compound; space group; system; theory; remark; volume [Å³ per atom]; experiment
wurtzite-stannite Cu2GeHgS4; No. 31; +1.5% biaxial strain parallel to (010); MACE-MPA-0 (machine-learned potential); -; 21; unstrained Cu2GeHgS4 (I-42m): volume 19.84 Å³/atom (diffraction)
HfPdS6Zr; No. 1; +1% biaxial strain parallel to (010); SevenNet-l3i5+D3(BJ) (machine-learned potential); -; 20; -
ZrTiZnGa; I-4m2; -3.6% biaxial strain in the (001) plane; DFT-r2SCAN; -; 16; -
Al5Ni4Pt; No. 83; -1% biaxial strain parallel to (001); EAM (force field); doubtful: it relaxed to a cell whose proportions differ from the given one's by over 8%; 14; -